First-principles data

MnFe$_{2}$Pd$_{4}$Ni$_{5}$ (Pmm2, no. 25), +2% biaxial strain in the (001) plane, other dimensions held by r2SCAN -> average DOS within approximately ±0.4 eV of the Fermi level 0.573 states/eV per atom, spin polarisation in the vicinity of the Fermi level -50.12 %, maximum local spin moment 3.846 μ_B
MgZnO$_{2}$ (P3m1, no. 156), -1% biaxial strain in the (10-10) plane by PBE0@PBE -> computed minimum direct band gap 4.963 eV; vs measured: MgZnO2 (alloy, P63mc): band gap = 4.5 eV (film)
In$_{3}$Ga$_{2}$As$_{2}$Sb$_{3}$ (Cm, no. 8), +1.5% uniaxial strain along [100], other dimensions held by SevenNet-l3i5 (machine-learned potential) -> strain energy per atom 1.471 meV/atom, uniaxial normal stress (compression negative) 1.002 GPa
W$_{3}$MoO$_{12}$ (P4/mmm, no. 123) by PBE (remark: doubtful: the gap is so narrow that the bands may be crossed or inverted) -> computed minimum direct band gap 0.155 eV
anti-rutile Ti$_{2}$N, -2.4% biaxial strain in the (001) plane by r2SCAN -> computed band-gap energy 0.00 eV
ZrGeO4 (I-4m2) by LDA -> ΔH$_{f}$ -2.79 eV atom⁻¹
Ge3C5 (P-43m) by PET-OMAD-S (machine-learned potential) (remark: without LO-TO splitting) -> maximum zone-center phonon frequency (no LO-TO splitting) 850 cm-1
PbSiP$_{2}$ (P3m1, no. 156) by LDA -> cell volume per atom 25.2 Å³/atom
CaZn$_{3}$O$_{4}$ (Amm2, no. 38) by MACE-MPA-0+D3(BJ) (machine-learned potential) -> ΔH$_{f}$ -1.89 eV atom⁻¹
Sb$_{2}$S$_{3}$ (R$\bar{3}$m, no. 166) by SevenNet-l3i5+D3(BJ) (machine-learned potential) -> cell volume per atom 23.0 Å³/atom; vs measured: Sb2S3 (Pnma): volume = 24.38 Å³/atom (293 K, diffraction)
K$_{3}$Mo$_{2}$OBr$_{10}$ (I4/mmm, no. 139) by PBE (remark: doubtful) -> average DOS within approximately ±0.4 eV of the Fermi level 0.278 states/eV per atom, spin polarisation in the vicinity of the Fermi level 85.88 %
MoCo$_{2}$Al (Fm$\bar{3}$m, no. 225) by PBE -> average DOS within approximately ±0.2 eV of the Fermi level 0.855 states/eV per atom, ⟨v$_{F}$⟩ 2.491 10⁵ m/s, spin polarisation in the vicinity of the Fermi level 31.34 %, maximum local spin moment 1.149 μ_B